Simulation summary

| Crystal | Symmetry | Case | Theory | Remark | Result | lab value |
|---|---|---|---|---|---|---|
| tetragonal Sr₂ZnN₂ | I4/mmm | (001) in-plane biaxial strain of -1% | GGA-PBEsol | - | cell volume per atom 18 Å3/atom | unstrained Sr2ZnN2 (I4/mmm): volume 19.24 Å³/atom (diffraction) |
| trigonal InScAlN₃ | P3m1 | keeping the InGaAlN₃ lattice | GGA-PBEsol | - | average distance from each atom to its closest neighbor 1.953 angstrom; mean distance between the scandium site and the 4 closest atoms 2.018 angstrom | - |
| C5Ge3Si2 | Cm | - | GFN1-xTB (tight binding) | - | VRH shear modulus G 111.3 GPa; Hill Young's modulus EH 274.4 GPa | - |
| SrPbRu2O6 | I-42m | - | GGA-PBE | - | cell volume per atom 13 Å3/atom | - |
| tetragonal AuSn₂ | I4/mmm | (001) in-plane biaxial strain of -1.2% | PET-MAD-S 1.6 (machine-learned potential) | - | E_strained − E_unstrained 1.331 meV/atom; mean in-plane stress σ∥ (positive = tensile) -0.777 GPa | - |
| tetragonal Rb₃TaO₈ | I-42m | - | GGA-PBEsol | - | computed smallest direct gap 3.343 eV | - |
| tetragonal AgAlZr₂O₆ | P4/mmm | - | GGA-PBE | - | calculated density 5.152 g/cc; average distance from each atom to its closest neighbor 2.168 angstrom; unit cell dimension a 4.028 angstrom; length of lattice vector c 8.208 angstrom; mean distance between the zirconium site and the 6 closest atoms 2.058 angstrom | - |
| rhombohedral HfZrCN | R3m | - | PW91 | - | density of electronic states g(E) within roughly 0.2 eV on either side of the Fermi level 0.244 states/eV per atom; ⟨vF⟩ 8.399 10⁵ m/s | - |
| monoclinic CSn₂N₄ | Pm | - | r²SCAN | doubtful | directionally averaged hole effective mass (harmonic mean) 1.158 m₀ | - |
| tetragonal MgNi₄O₅ | P4/mmm | - | PBE+U | - | highest spin moment of any atom 1.790 μB | - |
| cubic Nb₄Co₇Ge₆ | Im-3m | - | GGA-PBEsol | - | density of electronic states g(E) within roughly 0.4 eV on either side of the Fermi level 0.852 states/eV per atom; spin polarisation near the Fermi level 16.00 %; highest spin moment of any atom 0.591 μB | - |
| rhombohedral RuNiGe₄ | R-3m | +2% strain along the [11-20] axis, no transverse cell relaxation | GGA-PBEsol | - | density of electronic states g(E) within roughly 0.2 eV on either side of the Fermi level 0.510 states/eV per atom; E_strained − E_unstrained 2.820 meV/atom; stress along the uniaxial loading direction (positive for tension) 2.999 GPa | - |